Calculated properties

As measured, ZnTe (P63mc) has an optical gap of 3.13 eV (nanostructure, 1.5 nm, (11-20) face, UV-Vis absorption). HSE06@PBE predicts that a (11-20) slab of hexagonal zinc telluride (P6_3mc, No. 186) (4.2 Å film) has a calculated band gap of 3.5 eV.
HSE06@PBE predicts that N_O (site 1 of 2) in orthorhombic Li4ZrO4 (lithium orthozirconate) (Cmcm, No. 63) (6.25% N) has a calculated widest gap near the Fermi level of 2.680 eV, a calculated gap between filled and empty levels of 2.555 eV, a net spin moment of the cell of 1 μB and a largest spin moment on one atom of 0.271 μB.
Measurements on bulk ZnO (wurtzite, P63mc) find a band gap of 3.2 eV. MS2 gives a (001) slab of B1 zinc(II) oxide (4.3 Å film) a calculated smallest direct gap of 2.420 eV.
DFT-PBE gives monoclinic In9AlGa2As12 (Cm, No. 8) an energy of formation of -0.3 eV per atom.
DFT (LDA) gives a 2D sheet of rhombohedral Bi2Te2S (R3m, No. 160) (3 layers) (remark: doubtful) an ionization potential of 4.4 eV.
DFT-PBE gives V_Cu^× in tetragonal PdAgCu2 (P4/mmm, No. 123) (32-atom cell, from the pure elements) (remark: doubtful: it includes the strain energy of another functional's geometry) a defect formation energy of 0.6 eV.
r²SCAN+rVV10 predicts that trigonal GeSi3 (P3m1, No. 156) has a calculated widest gap near the Fermi level of 0.543 eV and a calculated gap between filled and empty levels of 0.543 eV.
DFT-PBEsol gives orthorhombic Sn (tin) (Cmcm, No. 63) a highest zone-centre vibration of the computed cell of 189.0 cm⁻¹.